First-principles data

According to PBE, CaCu3Pt4O12 [Im-3] has an average volume per atom of 10.9 Å^3/atom. Experimentally, it has a volume of 10.50 Å³/atom (diffraction).
According to r2SCAN+U, FeNF3 [I4_1md] has an average volume per atom of 14.1 Å^3/atom.
At the r2SCAN+U level, MnPdF4 [P-421m] shows an average volume per atom of 13.6 Å^3/atom.
At the r2SCAN+rVV10 level, Li2CdI4 [R3m] shows an average volume per atom of 33.4 Å^3/atom.
At the r2SCAN+rVV10 level, BiCuSe2 [P3m1] shows an average volume per atom of 24.1 Å^3/atom.
At the r2SCAN level, KLaO2 [I41/amd] shows an average volume per atom of 18.1 Å^3/atom. When KLaO2 (R-3m) is measured, the volume is 18.49 Å³/atom (diffraction).
According to PBE, BaSn [Cmcm] has an average volume per atom of 40.2 Å^3/atom. In experiments on it, the volume is 38.53 Å³/atom (diffraction).
At the r2SCAN+rVV10 level, TlMgCl3 [Pm-3m] shows an average volume per atom of 24.1 Å^3/atom.
At the r2SCAN+rVV10 level, PdSe2I6 [P-1] shows an average volume per atom of 36.7 Å^3/atom.
According to r2SCAN+rVV10, Ba2PI [R-3m] has an average volume per atom of 39.9 Å^3/atom.
According to r2SCAN+rVV10, ordered ZnTe0.5S0.5 [Pmc2_1] has an average volume per atom of 23.5 Å^3/atom.
According to r2SCAN, EuThF6 [P-6m2] has an average volume per atom of 13.7 Å^3/atom.
According to r2SCAN, Na2GeRuO6 [P1] has an average volume per atom of 11.8 Å^3/atom.
According to r2SCAN, NaNbO2F2 [P2_1/c] has an average volume per atom of 13.3 Å^3/atom.
At the r2SCAN level, LiAg [C2/m] shows an average volume per atom of 16.2 Å^3/atom. Experimentally, LiAg (Pm-3m) has a volume of 15.90 Å³/atom (diffraction).
According to r2SCAN, PdPtBe2 [P2_1] has an average volume per atom of 11.7 Å^3/atom.
According to r2SCAN+rVV10, BiTeBrO2(TeO3) [Cm] has an average volume per atom of 18.4 Å^3/atom.
At the r2SCAN+D4 level, NO2 [R-3m] shows an average volume per atom of 12.1 Å^3/atom. Experiment gives NO2 (P21/c) a volume of 13.54 Å³/atom (228 K, diffraction).
According to r2SCAN, LiCoH3 [Pm-3m] (no spin) has an average volume per atom of 6.4 Å^3/atom.
According to r2SCAN+U, Ba2FeOsO6 [Fm-3m] has an average volume per atom of 13.0 Å^3/atom.
According to PBE, CsKTeO3 [P63] has an average volume per atom of 24.3 Å^3/atom.
According to r2SCAN, ordered Na0.5Li0.5CuO [Imm2] has an average volume per atom of 13.5 Å^3/atom.
According to HSE06, SrAlSiH [P3m1] has an average volume per atom of 19.0 Å^3/atom.
According to r2SCAN+U, BaFe2O4 [F-43m] has an average volume per atom of 21.1 Å^3/atom. As measured, BaFe2O4 (Cmc21) has a volume of 15.47 Å³/atom (diffraction).
According to r2SCAN+rVV10, MgSnO2(OH)2 [P2_1/c] has an average volume per atom of 8.8 Å^3/atom.
At the PBE level, La3Ir5Si [P-3m1] shows an average volume per atom of 19.0 Å^3/atom.
At the r2SCAN level, LiMgNbVO4 [Pnma] shows an average volume per atom of 9.5 Å^3/atom.
According to HSE06, LiSiB [F-43m] has an average volume per atom of 10.3 Å^3/atom.
According to r2SCAN+rVV10, Cs2LiFe(CN)6 [Fm-3m] has an average volume per atom of 17.8 Å^3/atom. Experiment gives Cs2LiFe(CN)6 (Fm-3m) a volume of 18.46 Å³/atom (diffraction).
At the r2SCAN level, Rb2KIrO6 [C2/m] (no spin) shows an average volume per atom of 17.3 Å^3/atom.
According to r2SCAN+D4, S6Cl2 [C2] has an average volume per atom of 28.4 Å^3/atom.
According to HSEsol, Cs2Cu2SnS4 [C222] has an average volume per atom of 24.6 Å^3/atom.